Computed values

PET-OMat-S+D3(BJ) (machine-learned potential) run on hexagonal indium monotelluride (InTe) (P-6m2, hexagonal), biaxial ε_∥ = +0.75%, (0001) plane finished: lowest optical-branch frequency at the BZ center (negative for an imaginary mode) = 18.94 1/cm
PBEsol run on Na2H (P-3m1) finished: formation enthalpy = -0.1 eV atom⁻¹
PBE run on trigonal Cr2NBr (P3m1, trigonal) (remark: doubtful) finished: crystallographic density D_x = 5.674 g cm⁻³, avg. NN distance r_NN = 2.045 Å, lattice constant a = 3.259 Å, c lattice constant = 6.297 Å, mean first-shell distance at the Cr site = 1.877 Å
GFN1-xTB (tight binding) run on fluorite-type cobalt disilicide, biaxial ε_∥ = +0.8%, (110) plane finished: lowest optical-branch frequency at the BZ center (negative for an imaginary mode) = 296.0 1/cm
PBEsol run on cubic Ga4C (P-43m, cubic) finished: density of states N(E) averaged over approximately E_F ± 0.2 eV = 0.327 states/eV per atom
PBE run on cubic BaSrHf2O6 (Fm-3m, cubic) finished: calculated VBM–CBM gap = 3.8 eV
GW (G0W0 from PBE) run on rutile-type silica finished: calculated lowest direct band-gap energy E_dir = 7.503 eV; vs measured: optical gap 8.75 eV (single crystal, 290 K, optical absorption threshold)
PBEsol run on cubic nickel aluminate (NiAl2O4) (Fd-3m, cubic), under uniaxial strain of -0.75% in the [110] direction finished: atomic volume = 9 Å3/atom
PBEsol run on monoclinic Ge2Bi2Te5 (Cm, monoclinic) finished: formation enthalpy = -0.1 eV atom⁻¹; vs measured: Ge2Bi2Te5 (P-3m1): formation enthalpy -210 kJ/mol (powder, 298 K, EMF of concentration cells)
LDA run on AuPdIn (P63/mmc) (remark: doubtful: it includes the strain energy of another functional's geometry) finished: formation enthalpy = -0.4 eV atom⁻¹
AM05 run on 2H-CuAlO2 (P63/mmc) finished: relative energy E_rel (reference: P3m1 structure) = -470.1 meV/atom
r²SCAN run on trigonal TiMo2N3 (P-3m1, trigonal) finished: calculated VBM–CBM gap = 0.0 eV
HSEsol run on hexagonal AlB5As6 (P-6m2, hexagonal) finished: calculated VBM–CBM gap = 0.0 eV
PBEsol run on gallium nitride (GaN), nanosheet finished: calculated lowest direct band-gap energy E_dir = 2.598 eV
r2SCAN+rVV10 run on orthorhombic KLiTa2O6 (Pmm2, orthorhombic) finished: CBM effective mass = 0.49 m_0
PET-OMat-S (machine-learned potential) run on tetragonal MnAu2 (I4/mmm, tetragonal), (001) in-plane biaxial strain of +2.4%, no out-of-plane cell relaxation finished: strain energy = 13.56 meV/atom, half-trace of the in-plane stress tensor (compression negative) = 5.007 GPa